PET-OMat-S (machine-learned potential) run on B3 BeS, uniaxially strained by +2% along [001] finished: mean atomic volume = 14.6 Å³ per atom
DFT-PBEsol run on Zn5MgGeO8 in Immm finished: formation energy per atom = -1.65 eV/atom
DFT-r2SCAN run on TiHf3O8 in Immm (remark: doubtful: two programs disagree under PBEsol) finished: ε_s = 53.8
vdW-DF-cx run on MnPSe4 in P-1 finished: theoretical bandgap energy = 0.00 eV
DFT-PBEsol run on CaSr7P4 in R3m finished: lowest zone-centre optic mode frequency (negative when imaginary) = 63.25 cm-1
optB88-vdW run on ZnPb4S3Se2 in I4mm finished: orientationally averaged effective hole mass (harmonic average) = 0.990 m_e
r²SCAN+SOC run on PbGeTe4 in I422 (remark: doubtful: it includes the strain energy of another functional's geometry) finished: mixing enthalpy with respect to I4/mcm PbTe2 and I4/mcm GeTe2 = 28.37 meV per atom
DFT-PBEsol run on tetragonal TiPbO3 in P4mm, (110)-plane biaxial strain: -1% finished: lowest zone-centre optic mode frequency (negative when imaginary) = 90.27 cm-1, average κ_L at 300 K = 5.000 W/m-K, lattice thermal conductivity κ_⊥ (normal to c) at 300 K = 5.680 W/m-K, c-axis lattice thermal conductivity at 300 K = 3.639 W/m-K, mean phonon thermal conductivity κ_ph at 300 K, excluding phonon-isotope scattering = 5.011 W/m-K; vs expt.: unstrained TiPbO3 (P4mm): thermal conductivity = 2 W/(m K) (single crystal), thermal conductivity = 5.03 W/(m K) (300 K)
HSE12s+SOC run on Sn2Ge3Si3 in Pm finished: theoretical bandgap energy = 0.44 eV
DFT-r2SCAN run on In2CuSrGe in I4mm, fixed SrAuIn2Ge cell (remark: without LO-TO splitting) finished: highest Γ-point phonon frequency = 180 cm-1
DFT-r2SCAN run on AlZnSc2 in Cmmm finished: a-axis length = 4.701 Å, b = 4.704 Å, cell parameter along the c axis = 6.821 Å, density = 4.013 g/cm^3, mean NN distance = 2.888 Å, mean bond length at the Zn site for 8-fold coordination = 2.872 Å
CHGNet 0.3.0 (machine-learned potential) run on SnCuF6 in P-1, uniaxial ε_[010] = -4.5%, ε_⊥ = 0 finished: lowest zone-centre optic mode frequency (negative when imaginary) = 78.38 cm-1
DFT (LDA) run on Na2LiTlI4 in Cmmm, +1% biaxial strain in the (010) plane finished: theoretical bandgap energy = 2.52 eV
MS-PBEl run on PtNb3N in Pmmm finished: average DOS within approximately ±0.2 eV of the Fermi level = 0.740 states/eV per atom
DFT-PBEsol run on InNb2C in R-3m finished: average DOS within approximately ±0.2 eV of the Fermi level = 0.465 states/eV per atom, avg. Fermi velocity v_F = 4.544 10⁵ m/s, intraband plasma frequency ω_p (isotropic average) = 4.451 eV, intraband plasma frequency ω_p (E ∥ ab) = 4.426 eV, Drude ħω_p (c-axis component) = 4.501 eV, orientation-averaged ρλ product = 13.44 10⁻¹⁶ Ω m²
DFT-HSE06 run on ZrCs2Se3 in Cmcm finished: formation energy per atom = -1.56 eV/atom
rVV10 run on Sb4Se3 in Pnma, under 2 GPa pressure finished: theoretical bandgap energy = 0.45 eV
r²SCAN+D3(BJ)-ATM run on GaZnPtRh in Pmmm finished: average DOS within approximately ±0.2 eV of the Fermi level = 0.230 states/eV per atom
LDA (VWN) run on Co3Si in Pm-3m finished: average DOS within approximately ±0.2 eV of the Fermi level = 1.583 states/eV per atom, avg. Fermi velocity v_F = 1.712 10⁵ m/s, spin polarization ratio near the Fermi energy = -35.26 %, maximum atom-resolved spin moment = 0.471 μB
DFT-HSE06 run on BeZnCdS2Se in P21 finished: mean atomic volume = 20.3 Å³ per atom
DFT-PBEsol run on PdYAs in Pnma finished: G_H = 61.30 GPa, Young's modulus (Voigt–Reuss–Hill average) = 157.5 GPa, Poisson's ratio (Voigt–Reuss–Hill average) = 0.285, longitudinal wave velocity of the polycrystalline aggregate = 5.030 km/s, shear sound speed (polycrystalline) = 2.760 km/s, elastic-constant Debye temperature T_D = 345.8 K
DFT-PBEsol run on AuPtAg2Ba in I4mm, fixed BaMg2PtAu cell finished: ρ_0 × λ (∥ c) = 14.12 10⁻¹⁶ Ω m²
DFT-PBEsol run on Y2O3 in C2/m, fixed Nd2O3 cell finished: maximum zone-centre phonon frequency ω_max of the modelled cell = 536.0 cm-1
r²SCAN-L run on Cu2Sb-type MnAlGe in P4/nmm, +2% uniaxial strain along [001], other dimensions held finished: average DOS within approximately ±0.2 eV of the Fermi level = 0.340 states/eV per atom, spin polarization ratio near the Fermi energy = 32.54 %, maximum atom-resolved spin moment = 2.331 μB; vs expt.: unstrained MnAlGe (Cu2Sb type, P4/nmm): ordered moment = 1.7 μB (for Mn, M(I) site)
DFT-HSE06 run on Al2In3Sb5 in R3m finished: formation energy per atom = -0.24 eV/atom
DFT-PBEsol run on Mg3CdS2Te2 in Pm (remark: doubtful) finished: ε_s = 8.5
rVV10 run on HfTa2S4Se2 in P-3m1 finished: average DOS within approximately ±0.2 eV of the Fermi level = 0.500 states/eV per atom, G_H = 26.81 GPa, Young's modulus (Voigt–Reuss–Hill average) = 66.61 GPa, elastic stiffness constant C11 = 135.3 GPa, elastic stiffness constant C12 = 32.21 GPa, elastic stiffness constant C13 = 13.66 GPa
DD-r²SCANH run on KCuO in I4/mmm finished: theoretical bandgap energy = 3.96 eV
PET-OMat-S (machine-learned potential) run on Zn2Na2PAs in P-6m2 finished: G_H = 22.84 GPa, Young's modulus (Voigt–Reuss–Hill average) = 56.45 GPa, elastic stiffness constant C11 = 125.8 GPa, elastic stiffness constant C12 = 47.09 GPa, elastic stiffness constant C13 = 9.91 GPa, elastic stiffness constant C33 = 29.03 GPa
DFT-PBEsol run on ZnAgSrBa in R3m finished: formation energy per atom = -0.20 eV/atom
DFT-r2SCAN run on HgCd3SeS2Te in Cm (remark: doubtful) finished: orientationally averaged effective hole mass (harmonic average) = 0.217 m_e
MS1 run on Ta2AlScO8 in Imm2 finished: electron effective mass = 0.97 m_e